orthorhombic Ag2HgSiSe2S2 (#31) by HSE06 → calculated energy band gap 1.1 eV
Cs5AgTi6Se27 (P31c) by HSE06 → calculated energy band gap 1.3 eV
cubic MgCd7O8 (#225) by HSE06 → calculated energy band gap 1.1 eV
Nd2Sn2O7 (Fd-3m) by r2SCANh (remark: 4f levels left out) → calculated energy band gap 4.5 eV; vs expt.: band gap = 3.5 eV (pyrochlore)
α-CaAlF5 by HSE06 → calculated energy band gap 9.7 eV
β-Ag2MoO4 by DD-r2SCANH with spin-orbit coupling → calculated energy band gap 4.2 eV; vs expt.: optical gap = 3.38 eV (the highest of five samples, the lowest being 3.30 eV, at an unstated temperature, by diffuse reflectance, on a powder)
orthorhombic TiSn3O8 (#71) by HSE06 → calculated energy band gap 3.8 eV
monoclinic Mg2SbN3 (#12) by HSE06 → calculated energy band gap 3.6 eV
orthorhombic Ag2SnTe2Se (#36) by r2SCAN+rVV10 → calculated energy band gap 0.1 eV
cubic La4Si3 (#220) by HSE06 → calculated energy band gap 0.0 eV
rhombohedral SrLa2Co (#160) by r²SCAN → calculated energy band gap 0.0 eV
monoclinic Zr5Bi (#12) by r²SCAN → calculated energy band gap 0.0 eV
BiSb3Se6 (R3m) by HSE06+D3 → calculated energy band gap 0.2 eV
RaMn2O(AsO4)2 (C2) by r2SCAN+U → calculated energy band gap 1.8 eV
Ca30FeVO32 (P4/mmm) by r2SCAN+U → calculated energy band gap 2.1 eV
tetragonal Rb2Na2TiO4 (#121), start: r²SCAN by GW (G0W0@r2SCAN) → calculated energy band gap 5.5 eV